DFT results

* Sc<sub>2</sub>Rh<sub>5</sub>P<sub>2</sub> (#123), V<sub>P</sub><sup>×</sup> defect, supercell of 36 atoms: r2SCAN electronic DOS in a window of about ±0.4 eV centered on the Fermi energy 0.559 states/eV per atom
* Ni<sub>3</sub>Zn<sub>2</sub>B (#12), Ga<sub>B</sub> defect, substitution level 1/6: HSE06 electronic DOS in a window of about ±0.4 eV centered on the Fermi energy 0.291 states/eV per atom
* Hf<sub>2</sub>Zr<sub>2</sub>NbS<sub>10</sub> (#164), V<sub>Hf</sub><sup>×</sup> defect, supercell of 45 atoms: rVV10 (remark: doubtful: the cells may differ in a second way, such as a distortion that only some of them made, so their differences needn't come from the stated change) electronic DOS in a window of about ±0.4 eV centered on the Fermi energy 0.178 states/eV per atom
* HfZr<sub>4</sub>CN<sub>4</sub> (#107), S<sub>N</sub> defect (site 2 of 4), substitution level 1/20: r2SCAN electronic DOS in a window of about ±0.4 eV centered on the Fermi energy 0.280 states/eV per atom
* Mn2Ga5 (P4/mbm): LDA electronic DOS in a window of about ±0.4 eV centered on the Fermi energy 0.476 states/eV per atom, degree of spin polarisation around E<sub>F</sub> -20.05 %, highest spin magnetic moment among all atomic sites 2.006 μ_B; vs observed: ordered moment 1.777 μB (for Mn, neutron diffraction)
* Ti<sub>2</sub>WC<sub>2</sub> (#160), Nb<sub>Ti</sub> defect (3-fold site), substitution level 1/14: r2SCAN electronic DOS in a window of about ±0.4 eV centered on the Fermi energy 0.275 states/eV per atom
* Ba2Au3CuAs4 (C222), P substituting for As (site 3 of 3), 1 in 12: r2SCAN electronic DOS in a window of about ±0.4 eV centered on the Fermi energy 0.349 states/eV per atom
* CaAu<sub>2</sub>GaAl (#129): PBEsol electronic DOS in a window of about ±0.4 eV centered on the Fermi energy 0.415 states/eV per atom
* TiSn<sub>2</sub>PtS<sub>8</sub> (#10), H<sub>i</sub><sup>×</sup> defect, supercell of 24 atoms: rVV10 electronic DOS in a window of about ±0.4 eV centered on the Fermi energy 0.153 states/eV per atom
* Pt<sub>8</sub>Sb (#139), Sb<sub>Pt</sub><sup>×</sup> defect (next to 11 Pt and 1 Sb), supercell of 27 atoms: PBEsol electronic DOS in a window of about ±0.4 eV centered on the Fermi energy 0.804 states/eV per atom
* Rh: vdW-DF3-opt2 electronic DOS in a window of about ±0.4 eV centered on the Fermi energy 1.408 states/eV per atom
* WV<sub>2</sub>IrO<sub>8</sub> (#44), Vac<sub>O</sub><sup>×</sup> defect (site 4 of 4), supercell of 36 atoms: HSE06 electronic DOS in a window of about ±0.4 eV centered on the Fermi energy 0.008 states/eV per atom, total magnetic moment per cell 9 μ_B, highest spin magnetic moment among all atomic sites 1.540 μ_B
* Fe2P-type Pt2Ge (P-62m): HSE06 electronic DOS in a window of about ±0.4 eV centered on the Fermi energy 0.193 states/eV per atom
* CrRh<sub>3</sub> (#187), Cu<sub>Rh</sub> defect (next to 3 Cr and 9 Rh), substitution level 1/27: r2SCAN electronic DOS in a window of about ±0.4 eV centered on the Fermi energy 1.078 states/eV per atom
* YbCuPbSe<sub>3</sub> (#63), Ag<sub>Cu</sub> defect, substitution level 1/6: SOGGA electronic DOS in a window of about ±0.4 eV centered on the Fermi energy 0.651 states/eV per atom
* Ni<sub>2</sub>B (#140): r2SCAN electronic DOS in a window of about ±0.4 eV centered on the Fermi energy 0.620 states/eV per atom